## tungsten dichloride dioxide (WO₂Cl₂) (Pmc2₁), -3% isotropic strain within the (100) plane
M08-SO results
computed E_gap: 5.3 eV
experimental value: unstrained WO2Cl2 (Cc): band gap = 2.8 eV (UV-vis diffuse reflectance)

## Zr₄SnC₂Se (P6̄m2)
GGA-PBEsol results
computed E_gap: 0.0 eV

## GaAl2B2P5 (R3m)
HSE06 results
computed E_gap: 1.5 eV

## BiSbIn₂O₆ (Pmn2₁), uniaxial strain ∥ [001]: +2%, transverse dimensions constant
DD-RSH-CAM+SOC results
computed E_gap: 3.4 eV

## CaGe₄O₉ (C2), +0.5% isotropic strain within the (010) plane
HSE06 results
computed E_gap: 5.2 eV

## V₅Al (Cmmm), at 20 GPa
HSE06 results
computed E_gap: 0.0 eV

## Ti₆PtAs₂ (P6̄2m)
r²SCAN results
computed E_gap: 0.0 eV

## HfSSe (P3m1), -1% biaxial strain in the (0001) plane
r²SCAN results
computed E_gap: 0.5 eV

## ordered MgS₀.₄Te₀.₆ (I4̄m2)
HSE06 results
computed E_gap: 3.1 eV

## Lu₃ScS₈ (P1), lattice parameters set to YLu₃S₈ values
DSH results
computed E_gap: 3.2 eV

## Sr₂ZnO₃ (Pnma), (100) biaxial strain, ε_∥ = +2%, ε_⊥ = 0
PBE0 results
computed E_gap: 4.8 eV

## bismuth phosphate (BiPO₄) (Cmcm)
GW (G₀W₀@PBEsol) results
computed E_gap: 5.3 eV
experimental value: BiPO4 (phase not stated): band gap = 3.7 eV

## ScZrTaO₆ (P4₂nm), +1.2% isotropic strain within the (001) plane
B1WC results
computed E_gap: 4.7 eV

## AuGaSe2 (P42/m)
HSE06 results
computed E_gap: 3.1 eV

## ScAl₂CNO (R3̄m), -3% [112̄0] uniaxial strain
HSE06 results
computed E_gap: 0.8 eV

## LiO8 (Cm), at 1.5 GPa
r²SCAN+D3(BJ) results
computed E_gap: 0.0 eV

## Sc₄ZrHg (P4/mmm)
GGA-PBEsol results
computed E_gap: 0.0 eV

## Pb3ZnSn2Te6 (Amm2), on the lattice of Pb3CdSn2Te6
HSE06 results
remark: doubtful
computed E_gap: 0.4 eV

## YAlO3 (P3m1), -2% biaxial strain in the (0001) plane
DD-r²SCANH results
computed E_gap: 5.9 eV

## Mg₃VO₄ (P2/c)
r²SCAN0 results
computed E_gap: 4.7 eV

## Hf₂PtSe₃STe₂ (Cm)
r²SCAN+D3(BJ) results
computed E_gap: 0.3 eV

## TiNbGe (P6̄2m)
SOGGA results
computed E_gap: 0.0 eV

## dicobalt carbide (Co₂C) (Pnnm), -2.25% isotropic strain within the (001) plane
HSE06 results
computed E_gap: 0.0 eV

## InAl3As4 (Pm), on the lattice of InAl3P4
GGA-PBEsol results
computed E_gap: 1.1 eV